First-principles data

compound; space group; system; method; result; expt.
ZrGeO4; I41/a; (001) surface, 7.9 Å film; MACE-MPA-0 (machine-learned potential); surface formation energy 0.9 J m⁻²; -
scandium monogermanide (ScGe); Cmcm, No. 63; (001) surface plane, 16.8 Å film; DFT (PBEsol); N(E) within ~0.2 eV of EF 0.530 states/eV per atom; -
ReWS4; -; sheet; r2SCAN meta-GGA; WF 4.4 eV; -
Ni4SiGe3; Pm, No. 6; neutral vacancy on the nickel sublattice (V_{Ni}) (site 4 of 4), 32-atom cell; r2SCAN meta-GGA; N(E) within ~0.4 eV of EF 0.293 states/eV per atom; -
CdMg3Li4; R-3m, No. 166; copper substituting for magnesium (Cu_{Mg}) (8-fold site), 1 in 12; DFT (PBEsol); N(E) within ~0.4 eV of EF 0.372 states/eV per atom; -
In6P3As2Sb; P3m1, No. 156; -; DFT (PBEsol); "cell parameter a 4.266 angstrom; lattice parameter c 21.02 angstrom"; -
Al2Ni3; P4/mmm, No. 123; -; DFT (PBEsol); "cell parameter a 2.872 angstrom; lattice parameter c 13.87 angstrom"; -
AlGaO3; R-3, No. 148; (0001) surface plane, 17.9 Å film; HSE06@PBE; calculated band-gap energy 5.3 eV; AlGaO3 (alloy, R-3c): band gap = 6.45 eV (film, XPS energy-loss onset)